scandium titanium phosphide ScTiP2 [R-3m], using the ScHfP2 cell parameters by HSE → electronic DOS in a window of about ±0.2 eV centered on the Fermi energy 0.443 states/eV per atom, average vF 5.441 10⁵ m/s
In-Ga compound InGa2 [I4/mmm], under uniaxial strain of +3% in the [100] direction by HSE (remark: doubtful: the k-mesh, or the interpolation on it, may be too coarse) → electronic DOS in a window of about ±0.2 eV centered on the Fermi energy 0.322 states/eV per atom, average vF 13.18 10⁵ m/s
manganese aluminum boride MAB phase, +2.4% biaxial strain parallel to (001), zero out-of-plane strain by r2SCAN+rVV10 → electronic DOS in a window of about ±0.2 eV centered on the Fermi energy 0.754 states/eV per atom, electron spin polarization in an energy window around EF -42.34 %, maximum spin magnetic moment on a single atom 2.221 μB [experiment: unstrained Mn2AlB2 (Cmmm): ordered moment = 0.71 μB (for Mn, 1.6 K, neutron powder diffraction)]
L12 Ag3In, under uniaxial strain of +3.6% in the [111] direction by DFT-LDA → electronic DOS in a window of about ±0.2 eV centered on the Fermi energy 0.306 states/eV per atom, average vF 12.05 10⁵ m/s, strain energy per atom 9.873 meV atom⁻¹, σ (uniaxial, tension positive) 4.675 GPa
Ta-Pt compound TaPt [Pm-3m] by HSE12 → electronic DOS in a window of about ±0.2 eV centered on the Fermi energy 0.960 states/eV per atom, average vF 5.943 10⁵ m/s
SrNiSi2 [Cmcm] by r²SCAN → electronic DOS in a window of about ±0.2 eV centered on the Fermi energy 0.445 states/eV per atom
hexagonal WC [P-6m2], -1.5% uniaxial strain along [11-20] by GGA-PBEsol → electronic DOS in a window of about ±0.2 eV centered on the Fermi energy 0.143 states/eV per atom, strain energy per atom 4.655 meV atom⁻¹, σ (uniaxial, tension positive) -9.931 GPa
RuRh2Ga3 [P4/mmm] by revTPSS → electronic DOS in a window of about ±0.2 eV centered on the Fermi energy 0.298 states/eV per atom
Ta-Co compound Ta2Co [I4/mcm], uniaxial [001] strain of +1.6%, laterally clamped by GGA-PBEsol (remark: doubtful: the average over energy may be far from the value at the Fermi level itself, and can even change the other way) → electronic DOS in a window of about ±0.2 eV centered on the Fermi energy 0.854 states/eV per atom
magnesium hafnium boride MgHf2B6 [P6/mmm] by TPSS → electronic DOS in a window of about ±0.2 eV centered on the Fermi energy 0.160 states/eV per atom
Mg-Ta-Bi compound MgTaBi [P4/nmm], using the MgHfBi cell parameters by r²SCAN → electronic DOS in a window of about ±0.2 eV centered on the Fermi energy 0.679 states/eV per atom, elastic stiffness constant C11 67.05 GPa, elastic stiffness constant C12 92.11 GPa, elastic stiffness constant C13 26.74 GPa, elastic stiffness constant C33 61.78 GPa, elastic stiffness constant C44 20.48 GPa
BaO6ScSrTi [F-43m] by revTPSS → electronic DOS in a window of about ±0.2 eV centered on the Fermi energy 0.595 states/eV per atom
ZnPd2In [Fm-3m] by DFT-LDA → electronic DOS in a window of about ±0.2 eV centered on the Fermi energy 0.358 states/eV per atom, average vF 9.788 10⁵ m/s
RhCo4Ga5 [P4/mmm], +0.5% uniaxial strain along [001] by HSE → electronic DOS in a window of about ±0.2 eV centered on the Fermi energy 0.315 states/eV per atom, electron spin polarization in an energy window around EF -19.78 %, maximum spin magnetic moment on a single atom 1.206 μB
W-Ir compound WIr5 [Amm2], biaxially strained by -2.4% in the (100) plane by GGA-PBEsol → electronic DOS in a window of about ±0.2 eV centered on the Fermi energy 0.793 states/eV per atom, strain energy per atom 41.63 meV atom⁻¹, mean in-plane stress σ∥ (positive = tensile) -20.36 GPa
C2Ge3Si [P1], at 5 GPa by GGA-PBEsol → electronic DOS in a window of about ±0.2 eV centered on the Fermi energy 0.127 states/eV per atom